Calculated properties

* rutile-type O2Ru, under +4.5% shear between [110] and [001]: HSE calculated band gap 0.0 eV [experiment: unstrained O2Ru (P42/mnm): band gap = 0 eV (a metal, no gap)]